First-principles data

TiSi4C5 in R3m / PBE / cell volume per atom: 11.0 Å³/atom
WCrB8 in C2/m, +1.6% biaxial strain in the (010) plane / PET-OMat-S (machine-learned potential) / cell volume per atom: 8.3 Å³/atom
Pb2CaTa3O9 in P4/mmm, +1% biaxial strain in the (001) plane / PBEsol / cell volume per atom: 13.2 Å³/atom
CsCl-type AuZn, at 5 GPa / LDA / cell volume per atom: 14.5 Å³/atom [expt.: AuZn (Pm-3m) at ambient pressure: volume 15.48 Å³/atom (diffraction)]
Ag2MnAlF7 in Ima2 / PBE+U / cell volume per atom: 13.9 Å³/atom
HfSi2O6 in C2 / PBE / cell volume per atom: 16.2 Å³/atom
InAlO3 in R3c, -2% biaxial strain in the (0001) plane / PET-OMat-S (machine-learned potential) / cell volume per atom: 10.3 Å³/atom
SiSn in P63mc / CHGNet 0.3.0 (machine-learned potential) / cell volume per atom: 27.8 Å³/atom
Ga6Sb5Bi in P-4m2 / PBE / cell volume per atom: 30.6 Å³/atom
Cs2Zn3N2Te in P6/mmm / AM05 / cell volume per atom: 29.5 Å³/atom
BaFeCoAs2 in I-4m2, +1% biaxial strain in the (001) plane / PET-OMat-S (machine-learned potential) / cell volume per atom: 20.1 Å³/atom
MgCoO2 in Pmc2_1 / PBEsol (remark: not the ground state) / cell volume per atom: 11.6 Å³/atom
marcasite-type ruthenium diarsenide / PBEsol / cell volume per atom: 16.6 Å³/atom [expt.: volume 16.61 Å³/atom (diffraction)]
InGa2N3 in Cm, Cm order with 44% unlike pairs / PBEsol / cell volume per atom: 12.7 Å³/atom
ordered Al0.5Ga0.5P0.75As0.25 in Pm, +0.8% uniaxial strain along [100] / PBEsol / cell volume per atom: 21.0 Å³/atom
SnO2 (tin dioxide) in P3_221 / PBE / cell volume per atom: 18.3 Å³/atom [expt.: SnO2 (P42/mnm): volume 11.92 Å³/atom (diffraction)]